compound  symmetry  case  functional  result  experiment
demicheleite-(Br) (BiBrS)  -  -1.2% uniaxial strain parallel to [001]  PBE+D3(BJ)  a-axis lattice constant 8.187 Å; unit-cell parameter b 4.069 Å; c 9.601 Å; theoretical density 6.666 g/cm^3; nearest-neighbor distance averaged over all atoms 2.766 Å; shortest center-to-vertex distance in the Br coordination polyhedron 3.040 Å  BiBrS (Pnma): a = 8.02, b = 4.01, c = 9.7 Å (diffraction, on the paper's own axes); unstrained BiBrS (Pnma): density 6.83 g/cm³ (298 K, X-ray)
PtS4Sn  No. 156  -1.6% uniaxial strain parallel to [11-20]  PBE+D3(BJ)  a-axis lattice constant 3.603 Å; c 10.99 Å; theoretical density 6.003 g/cm^3; nearest-neighbor distance averaged over all atoms 2.472 Å; shortest center-to-vertex distance in the S coordination polyhedron 2.390 Å; longest S bond length in the first coordination shell 2.572 Å  -
FeMnO6Ti2  No. 146  -  PBEsol  a-axis lattice constant 5.038 Å; c 13.82 Å; theoretical density 4.961 g/cm^3; nearest-neighbor distance averaged over all atoms 1.920 Å; shortest center-to-vertex distance in the Fe coordination polyhedron 2.023 Å; longest Fe bond length in the first coordination shell 2.127 Å  -
AlHfN3Ti3  No. 187  -  r2SCAN  a-axis lattice constant 3.050 Å; c 23.67 Å; theoretical density 6.814 g/cm^3; nearest-neighbor distance averaged over all atoms 2.215 Å  -
N2SiZn  No. 156  -  PBEsol  a-axis lattice constant 3.044 Å; c 5.210 Å; theoretical density 4.825 g/cm^3; nearest-neighbor distance averaged over all atoms 1.781 Å; shortest center-to-vertex distance in the Zn coordination polyhedron 1.938 Å; longest Zn bond length in the first coordination shell 2.083 Å  -
BaCF2O3Zn  No. 176  -  PBEsol  a-axis lattice constant 4.837 Å; c 9.773 Å; theoretical density 5.043 g/cm^3; nearest-neighbor distance averaged over all atoms 1.753 Å; shortest center-to-vertex distance in the Zn coordination polyhedron 2.013 Å; longest Zn bond length in the first coordination shell 2.015 Å  a = 4.852, c = 9.854 Å (diffraction)
ordered Ga0.5Al0.5P0.5Sb0.5  No. 25  -  PBEsol  a-axis lattice constant 4.090 Å; unit-cell parameter b 4.096 Å; c 5.810 Å; theoretical density 4.255 g/cm^3; nearest-neighbor distance averaged over all atoms 2.463 Å  -
fluorite-type CoSi2  No. 225  -2% uniaxial strain parallel to [111]  PBEsol  a-axis lattice constant 5.298 Å; theoretical density 5.144 g/cm^3; nearest-neighbor distance averaged over all atoms 2.277 Å; shortest center-to-vertex distance in the Si coordination polyhedron 2.277 Å; longest Si bond length in the first coordination shell 2.300 Å; mean transverse normal strain 0.558 %  unstrained CoSi2 (CaF2 structure, Fm-3m): a = 5.356 Å (298 K); unstrained CoSi2 (Fm-3m): density 4.9 g/cm³ (300 K)
Pd5IrGeSi2  Amm2  +1.5% biaxial strain in the (010) plane  r2SCAN  a-axis lattice constant 3.772 Å; unit-cell parameter b 10.69 Å; c 6.633 Å; theoretical density 10.60 g/cm^3; nearest-neighbor distance averaged over all atoms 2.425 Å; shortest center-to-vertex distance in the Si coordination polyhedron 2.311 Å  -
C2TaZr  No. 166  -  PBEsol  a-axis lattice constant 3.208 Å; c 15.80 Å; theoretical density 10.48 g/cm^3; nearest-neighbor distance averaged over all atoms 2.252 Å; shortest center-to-vertex distance in the Ta coordination polyhedron 2.232 Å; longest Ta bond length in the first coordination shell 2.232 Å  -
Fe3PdN  Pm-3m  -  PBE  a-axis lattice constant 3.858 Å; theoretical density 8.326 g/cm^3; nearest-neighbor distance averaged over all atoms 2.089 Å; shortest center-to-vertex distance in the N coordination polyhedron 1.929 Å; longest N bond length in the first coordination shell 1.929 Å  a = 3.866 Å (perovskite-like, M on 1a corner site)
ordered Mg0.2Zn0.8O  No. 156  -1% equibiaxial strain in (0001)  PBEsol  a-axis lattice constant 3.216 Å; c 26.23 Å; theoretical density 5.173 g/cm^3; nearest-neighbor distance averaged over all atoms 1.966 Å; shortest center-to-vertex distance in the Mg coordination polyhedron 1.953 Å; longest Mg bond length in the first coordination shell 1.978 Å  -
Se5TaTe3W3  No. 6  -  PBE+D3(BJ)  a-axis lattice constant 5.880 Å; unit-cell parameter b 3.397 Å; c 13.14 Å; theoretical density 9.555 g/cm^3; nearest-neighbor distance averaged over all atoms 2.592 Å; β (conventional cell) 90.14 degrees  -
LaNa2O4Y  No. 12  -  r2SCAN  a-axis lattice constant 11.19 Å; unit-cell parameter b 3.509 Å; c 6.165 Å; theoretical density 4.700 g/cm^3; nearest-neighbor distance averaged over all atoms 2.353 Å; β (conventional cell) 99.62 degrees  -
SnGe7  R3m  -1.5% biaxial strain in the (0001) plane  PBEsol  a-axis lattice constant 4.030 Å; c 40.46 Å; theoretical density 5.490 g/cm^3; nearest-neighbor distance averaged over all atoms 2.468 Å; shortest center-to-vertex distance in the Sn coordination polyhedron 2.554 Å; longest Sn bond length in the first coordination shell 2.638 Å  -
O6Pb2SnTi  No. 25  -  PBEsol  a-axis lattice constant 3.998 Å; unit-cell parameter b 7.928 Å; c 4.151 Å; theoretical density 8.545 g/cm^3; nearest-neighbor distance averaged over all atoms 2.047 Å; shortest center-to-vertex distance in the O coordination polyhedron 1.768 Å  -
HfN3NbZr  No. 107  -1% equibiaxial strain in (110)  r2SCAN  a-axis lattice constant 3.170 Å; c 13.50 Å; theoretical density 9.909 g/cm^3; nearest-neighbor distance averaged over all atoms 2.185 Å; shortest center-to-vertex distance in the Nb coordination polyhedron 2.230 Å; longest Nb bond length in the first coordination shell 2.321 Å  -
ordered Sn0.5Ge0.5O2  No. 14  -1.5% equibiaxial strain in (100)  PBE  a-axis lattice constant 5.574 Å; unit-cell parameter b 4.623 Å; c 5.473 Å; theoretical density 6.476 g/cm^3; nearest-neighbor distance averaged over all atoms 1.933 Å; shortest center-to-vertex distance in the Ge coordination polyhedron 1.895 Å  -
MnPS3  C2/m  -1% biaxial strain in the (001) plane  rev-vdW-DF2  a-axis lattice constant 5.934 Å; unit-cell parameter b 10.29 Å; c 6.714 Å; theoretical density 3.084 g/cm^3; nearest-neighbor distance averaged over all atoms 2.143 Å; shortest center-to-vertex distance in the P coordination polyhedron 2.039 Å  MnPS3 (C2/m): a = 6.083, b = 10.534, c = 6.801 Å (powder XRD refinement, on the paper's own axes)
GaAl2N3  Cm  -2.4% uniaxial strain along [100]  PBE  a-axis lattice constant 11.30 Å; unit-cell parameter b 3.174 Å; c 7.516 Å; theoretical density 4.222 g/cm^3; nearest-neighbor distance averaged over all atoms 1.904 Å; shortest center-to-vertex distance in the Al coordination polyhedron 1.886 Å  -
LiTi2Mn6O13  R-3  -  PBE+U  a-axis lattice constant 7.859 Å; c 14.37 Å  -
CuV2O6  P-1  +1.5% biaxial strain in the (010) plane  PBEsol  a-axis lattice constant 3.642 Å; unit-cell parameter b 4.931 Å; c 6.800 Å; theoretical density 3.755 g/cm^3; nearest-neighbor distance averaged over all atoms 1.738 Å; shortest center-to-vertex distance in the V coordination polyhedron 1.659 Å  CuV2O6 (triclinic, P-1): a = 9.168, b = 3.543, c = 6.478 Å (crystal structure determination, on the paper's own axes)
Cl3K2Na  No. 139  -2% equibiaxial strain in (001)  PBE  a-axis lattice constant 4.294 Å; c 18.46 Å; theoretical density 2.025 g/cm^3; nearest-neighbor distance averaged over all atoms 2.982 Å; shortest center-to-vertex distance in the Na coordination polyhedron 2.926 Å; longest Na bond length in the first coordination shell 3.036 Å  -
MoVS4  -  sheet, +1% uniaxial strain in its plane, at right angles to a shortest lattice vector  PBEsol  a-axis lattice constant 3.131 Å; unit-cell parameter b 5.505 Å; nearest-neighbor distance averaged over all atoms 2.352 Å; separation of the outermost nuclei along the surface normal 3.046 Å; shortest center-to-vertex distance in the Mo coordination polyhedron 2.385 Å; longest Mo bond length in the first coordination shell 2.388 Å  -